compound; symmetry; case; method; remark; result; experiment
Ti2W3C2N3; P3m1; -; GGA-PBEsol; -; "near-Fermi-level density of states (DOS, window half-width ≈ 0.4 eV) 0.414 states/eV per atom; spin polarization around the Fermi energy -0.09 %; maximum atom-resolved spin moment 0.114 Bohr magnetons"; -
CsYbS2; P6_3/mmc; Cl replacing S (Cl_{S}), 1 in 16; SOGGA; doubtful: it includes the strain energy of another functional's geometry; substitutional energy 0.56 eV; -
CuAu-ordered CuInS2; P-4m2; -; WC; -; "C33 96.42 GPa; C44 34.95 GPa; ν (Hill average) 0.349"; -
V7Al; R-3m; Ga replacing Al (Ga_{Al}), 1 in 4; SevenNet-l3i5 (machine-learned potential); -; substitutional energy -0.12 eV; -
Zr3InN2; P6_3/mmc; neutral Zr antisite on the In site (Zr_{In}), 36-atom cell; r²SCAN; -; near-Fermi-level density of states (DOS, window half-width ≈ 0.4 eV) 0.442 states/eV per atom; -
Ga2Te5 (digallium pentatelluride); C2/m; -; rev-vdW-DF2; -; "orientationally averaged effective hole mass (harmonic average) 0.253 m₀; Hill shear modulus 14.12 GPa; VRH-averaged elastic modulus E 34.79 GPa; ν (Hill average) 0.232"; -
(100)-oriented Nb2TiMoC4 surface; I-4m2; 11.0 Å film; r²SCAN; -; "average distance from each atom to its closest neighbor 2.132 Å; film thickness measured between the outermost atomic centers 9.003 Å; minimum nearest-neighbour distance 2.023 Å"; -
SrCu3O4; Pm-3n; Sb replacing Cu (Sb_{Cu}), 1 in 12; r²SCAN; doubtful; substitutional energy -0.33 eV; -
Sr6Co2C6P5N; Pm; -; GGA-PBEsol; doubtful; orientationally averaged effective hole mass (harmonic average) 1.044 m₀; -
NbMo15; Pm-3m; neutral B interstitial, 32-atom cell; GGA-PBEsol; -; near-Fermi-level density of states (DOS, window half-width ≈ 0.4 eV) 0.637 states/eV per atom; -
(10-10)-oriented Sc2HfB6 surface; P6/mmm; 18.8 Å film; r²SCAN; -; WF 3.70 eV; -
In2Au2Sn; P-3m1; Cu replacing Au (Cu_{Au}), 1 in 12; r²SCAN; -; "length of lattice vector a 4.545 Å; c-axis length 6.571 Å; average of the 7 shortest interatomic distances from the doping site 2.776 Å; atomic volume change ΔΩ/Ω0 -1.230 %"; -
La6Al2O; Fm-3m; -; r²SCAN; -; near-Fermi-level density of states (DOS, window half-width ≈ 0.4 eV) 0.966 states/eV per atom; -
(100)-oriented Au2Zn3 surface; Fdd2; 9.2 Å film; r²SCAN; -; WF 4.68 eV; -
ScNiSn; Pnma; (100) surface, 6.6 Å film; r²SCAN; -; "average distance from each atom to its closest neighbor 2.541 Å; film thickness measured between the outermost atomic centers 6.308 Å; minimum nearest-neighbour distance 2.488 Å"; -
La6PSb5; C2/m; -; r²SCAN+SOC; -; near-Fermi-level density of states (DOS, window half-width ≈ 0.4 eV) 0.140 states/eV per atom; -
(101)-oriented NiCu4 surface; I4/mmm; 9.9 Å film; GGA-PBEsol; -; near-Fermi-level density of states (DOS, window half-width ≈ 0.2 eV) 0.617 states/eV per atom; -
ZrTe2 (zirconium ditelluride); C2/m; -; GGA-PBEsol; -; "near-Fermi-level density of states (DOS, window half-width ≈ 0.4 eV) 0.377 states/eV per atom; Hill shear modulus 36.38 GPa; VRH-averaged elastic modulus E 93.18 GPa; ν (Hill average) 0.281; polycrystalline longitudinal elastic wave velocity vl 3.997 km/s; shear sound speed (polycrystalline) 2.207 km/s"; -
Tl2CSe2S; Cc; -; mBEEF; doubtful: it includes the strain energy of another functional's geometry; enthalpy of formation -0.02 eV per atom; -
Au6Ag2Zn3; C2/m; -; GGA-PBEsol; -; average volume per atom 16.2 Å3/atom; -
CaNb3O8; P1; Ti replacing Nb (Ti_{Nb}) (site 3 of 3), 1 in 9; HSE; -; substitutional energy -2.82 eV; -
MnP-type vanadium monosulfide; -; -; r²SCAN; -; "length of lattice vector a 5.839 Å; unit cell dimension b 3.214 Å; c-axis length 5.760 Å; ρ 5.101 g cm⁻³; average distance from each atom to its closest neighbor 2.320 Å; minimum nearest-neighbour distance 2.320 Å"; "a = 5.854, b = 3.31, c = 5.825 Å (diffraction, on the paper's own axes); VS (phase not stated): density = 4.89 g/cm³ (specific gravity)"
Nb4InC2O; P-6m2; neutral vacant In site (Va_{In}), 32-atom cell; r²SCAN; -; "average outward breathing displacement of the defect's nearest neighbours -0.010 Å; maximum change in position of a host atom 0.151 Å"; -
In2SeS; Pmn2_1; -; HSE12; -; calculated E_gap 2.38 eV; -
(010)-oriented In2GaP2As surface; Cm; 10.2 Å film; r²SCAN+D3(BJ)-ATM; -; surface energy per unit area 0.79 J/m²; -
Ta2WB2; -; (100) thin film, about 12 Å thick (on the ordered crystal's own axes), with Ti for the outermost Ta; GGA-PBEsol; -; calculated E_gap 0.00 eV; -
Ta4NbVN6; P-6; -; SG4; -; near-Fermi-level density of states (DOS, window half-width ≈ 0.4 eV) 0.183 states/eV per atom; -
CaCoPdGe2; I-4m2; neutral vacant Co site (Va_{Co}), 25-atom cell, from the pure elements; PET-OMat-S (machine-learned potential); -; defect formation enthalpy ΔHf 0.66 eV; -
(001)-oriented GdRuO4 surface; P2_1/c; 7.2 Å film; GGA-PBEsol; "not the ground state; doubtful"; maximum atom-resolved spin moment 6.822 Bohr magnetons; -
FrAuCl3; I4/mmm; Zn substituting for Au (4-fold site), 1 in 8; GGA-PBEsol; doubtful; "total spin magnetic moment of the cell 0.495 Bohr magnetons; maximum atom-resolved spin moment 0.079 Bohr magnetons"; -
(0001)-oriented IrCu2 surface; P-3m1; 12.6 Å film; r²SCAN; -; WF 5.18 eV; -
PtPd2Te3Se3; -; neutral Se vacancy in a sheet, 36-atom cell, from the pure elements; SevenNet-l3i5 (machine-learned potential); -; defect formation enthalpy ΔHf 0.62 eV; -